DFT results

Task: estimate the B3LYP result for scheelite-type CaMoO4.
Answer: C33 116 GPa, C44 32.7 GPa and C66 39.7 GPa
When it is measured, the C33 is 126.5 GPa (single crystal), the C44 is 36.9 GPa (tetragonal 4/m, single crystal) and the C66 is 45.8 GPa (powellite, single crystal, 298 K).

Task: estimate the r2SCANh result for Ca5(PO4)3F (space group P6_3/m, No. 176).
Answer: calculated E_gap 7.3 eV

Task: estimate the PBE+U result for NiWO4 (space group P2/c) (remark: in its own antiferromagnetic order).
Answer: net magnetization 0.0 Bohr magnetons per atom

Q: What does BEEF-vdW give for diamond cubic Si?
A: The long-wavelength transverse optical (TO) phonon frequency is 510 1/cm and the Γ-point LO phonon wavenumber is 510 1/cm.
In the lab, Si (Fd-3m) shows a zone-centre TO phonon of 518 cm⁻¹ (diamond, k = 0) and a zone-centre LO phonon of 15.53 THz (diamond).

Q: What does HSEsol give for perovskite LaInO3?
A: The unit-cell edge length a is 5.899 angstrom, the b-axis length is 8.159 angstrom and the unit-cell parameter c is 5.671 angstrom.
As measured, it has a = 5.94, b = 8.216, c = 5.723 Å (295 K, diffraction, on the paper's own axes).

Task: estimate the rev-vdW-DF2 result for La2O2(SO4) (space group C2/c, No. 15).
Answer: unit-cell edge length a 14.377 angstrom, b-axis length 4.283 angstrom, unit-cell parameter c 8.378 angstrom and lattice angle β 107.07 degrees
Measurements on it find a = 14.362, b = 4.288, c = 8.391 Å (single crystal, single-crystal diffraction, on the paper's own axes).

Task: estimate the BLYP result for hexagonal LaBr3 (space group P63/m).
Answer: heat of formation -2.1 eV per atom
In the lab, it shows a formation enthalpy of -218.7 kcal/mol.

Task: estimate the DD-r2SCANH with spin-orbit coupling result for beta-Ag2MoO4 (geometry: r2SCAN).
Answer: calculated direct gap Eg^dir 4.18 eV
When it is measured, the optical gap is 3.38 eV (the highest of five samples, the lowest being 3.30 eV, at an unstated temperature, by diffuse reflectance, on a powder).